DFT results

ZrTiO4 (I-4m2); MACE-MPA-0+D3(BJ) (machine-learned potential) (remark: without LO-TO splitting); highest Γ-point phonon frequency 615 1/cm; vs lab value: ZrTiO4 (alloy, Pbcn): highest zone-centre phonon 799 cm⁻¹ (Raman spectroscopy)
InGaSe2 (R3m); rVV10 (remark: without LO-TO splitting); highest Γ-point phonon frequency 249 1/cm
InGaCdO4 (R3m), lattice parameters set to InGaZnO4 values; DFT-PBE (remark: without LO-TO splitting); highest Γ-point phonon frequency 678 1/cm
Ge2SiC (P-6m2), under 0.5 GPa; r2SCAN+D3(BJ) (remark: without LO-TO splitting); highest Γ-point phonon frequency 509 1/cm
LiMgF3 (Pm-3m); DFT-r2SCAN (remark: without LO-TO splitting); highest Γ-point phonon frequency 702 1/cm
ScTaO4 (Cmmm), -3.6% biaxial strain in the (001) plane, other dimensions held; DFT-PBE (remark: without LO-TO splitting); highest Γ-point phonon frequency 881 1/cm
InGa2Sb3 (P63mc); DFT-PBE (remark: without LO-TO splitting); highest Γ-point phonon frequency 199 1/cm
PbCdF4 (R-3m); DFT-PBE (remark: without LO-TO splitting); highest Γ-point phonon frequency 317 1/cm
Al2CS (R3m), under uniaxial strain of +0.5% in the [1-100] direction; DFT-PBEsol (remark: without LO-TO splitting); highest Γ-point phonon frequency 730 1/cm
cubic SrSnO3 (Pm-3m); SCAN (remark: without LO-TO splitting); highest Γ-point phonon frequency 698 1/cm
LaAu (Cmcm), under 0.5 GPa; SevenNet-l3i5 (machine-learned potential) (remark: without LO-TO splitting); highest Γ-point phonon frequency 104 1/cm
BaCdBiF (P4/nmm), under uniaxial strain of -2% in the [001] direction; PET-MAD-S 1.6 (machine-learned potential) (remark: without LO-TO splitting); highest Γ-point phonon frequency 213 1/cm
SiGe5 (I-4m2), under 4.5 GPa; PET-OMAD-S (machine-learned potential) (remark: without LO-TO splitting); highest Γ-point phonon frequency 407 1/cm
HfZr3S8 (P-43m); DFT-PBEsol (remark: without LO-TO splitting); highest Γ-point phonon frequency 381 1/cm
α-Zr2N2S, -2.4% isotropic strain within the (11-20) plane; DFT-PBEsol (remark: without LO-TO splitting); highest Γ-point phonon frequency 603 1/cm
MgGa2P2 (R-3m); WC (remark: without LO-TO splitting); highest Γ-point phonon frequency 319 1/cm